Calculated properties

Crystal, Space group, System, lab value, Functional, Remark, Result
Ga7P6As, R3m, -, -, PBE, -, hole effective mass (harmonic mean over directions) 0.218 m₀
vacancy-ordered double perovskite Cs2PtCl6, Fm-3m, -, optical gap 2.16 eV (powder), LDA, -, calculated energy gap 1.9 eV
NiNa₅SC₂, P4/mmm, -, -, PBEsol, -, ρ 1.978 g cm⁻³; average distance from each atom to its closest neighbor 2.272 Å; length of lattice vector a 4.866 Å; length of lattice vector c 8.146 Å; first-shell ⟨d⟩ at the C site 1.678 Å
Cd₂Zr, I4/mmm, +3% biaxial strain in the (001) plane, -, PBE, -, mean density of states in a window of roughly ±0.2 eV centred on EF 0.729 states/eV per atom; avg. Fermi velocity vF 4.705 10⁵ m/s; elastic strain energy 10.49 meV atom⁻¹; mean in-plane stress σ∥ (positive = tensile) 2.543 GPa
Sn₂Si₃C₅, R3m, -, -, PBEsol, -, formation energy from the elements 0.3 eV per atom
hcp Y, P6₃/mmc, -, volume 33.01 Å³/atom (diffraction), PBE, -, atomic volume 33 Å³/atom
ZrTe₂, P3̄m1, at 4 GPa, -, PBE+D3(BJ), -, "mean density of states in a window of roughly ±0.2 eV centred on EF 0.370 states/eV per atom; avg. Fermi velocity vF 5.825 10⁵ m/s; directionally averaged bare plasma frequency 3.806 eV; ħω_p,ab 4.316 eV; intraband plasma energy for polarisation parallel to the c axis 2.493 eV; product of resistivity and electron mean free path, averaged over directions 21.74 10⁻¹⁶ Ω m²"
CdZn3Te4, P3m1, -, -, PET-MAD-S 1.6 (machine-learned potential), -, atomic volume 30 Å³/atom
TiZrBa₂O₆, P4/mmm, -, -, r2SCAN, -, formation energy from the elements -3.5 eV per atom
Ge₄Se₃S, P1̄, -, -, rev-vdW-DF2, -, electron effective mass 0.24 m₀
Cd2STe, P3m1, +2% biaxial strain in the (0001) plane, -, PET-OMat-S (machine-learned potential), -, lowest Γ-point phonon frequency excluding acoustic modes (imaginary reported as negative) 33.56 cm-1
SnPdAuIn, P3m1, on the lattice of InAuNiSn, -, LDA, -, mean density of states in a window of roughly ±0.2 eV centred on EF 0.410 states/eV per atom; avg. Fermi velocity vF 9.428 10⁵ m/s
In₂Y₃N₅, R3̄m, -, -, MACE-MPA-0 (machine-learned potential), without LO-TO splitting, highest optical phonon frequency at Γ 499 cm-1
BiTaO4, I41/a, -, BiTaO4 (Pnna): volume 13.72 Å³/atom (diffraction), PBE, -, atomic volume 14 Å³/atom
Fe₂Li₂PAs, P4mm, -, -, LDA, doubtful: it includes the strain energy of another functional's geometry, formation energy from the elements -0.7 eV per atom
AlGaN₂, Pmn2₁, +2.4% uniaxial strain along [100], -, PET-OMat-S (machine-learned potential), -, atomic volume 11 Å³/atom